First-principles data

| compound | symmetry | case | method | computed minimum vertical band gap [eV] | experiment |
|---|---|---|---|---|---|
| anatase titania | I41/amd | (110) face, 6.7 Å film | BLYP | 2.263 | bulk TiO2 (anatase, I41/amd): smallest direct gap 3.5 eV |
| tetragonal zirconium oxide | - | (100) face, 10.8 Å film | HSE06@PBE | 5.520 | ZrO2 (tetragonal, P42/nmc): smallest direct gap 5.87 eV (film, nanostructure, 5 nm layers in Al2O3 nanolaminate, Al2O3 absorption subtracted, optical transmission and reflection) |
| HfSn2Se6 | C2/m | sheet, 1 layer | DFT-LDA | 0.750 | - |
| ordered Ge0.25Si0.75 | Cmcm | - | DFT (PBE) | 0.595 | - |
| CsICl2 | R-3m | (10-10) surface, 5.4 Å film | HSE06@PBE | 3.233 | - |
| AlAs | - | (110) film, about 10 Å thick, with Sb for the outermost As | DFT (PBEsol) | 0.973 | - |
| Mg5ZnO6 | Cmmm | (010) face, 6.3 Å film | hybrid DFT (HSE06) | 4.760 | - |
| Sn3PtSe8 | C2/m | sheet, 2 layers | GLLB-SC | 1.654 | - |
| ordered ZnSe0.2Te0.8 | Imm2 | (100) face, 6.4 Å film | DFT (PBEsol) | 1.691 | - |
| InTe | P63/mmc | sheet, 3 layers | HSE06@PBE | 1.296 | InTe (P63/mmc): band gap 1.8 eV (film, 2 layers, scanning tunnelling spectroscopy) |
| Al5PAs4 | R3m | (11-20) surface, 8.0 Å film | PBE+D3 | 1.441 | - |
| BPC2 | P2221 | (110) face, 8.6 Å film | HSE06@PBE | 0.856 | - |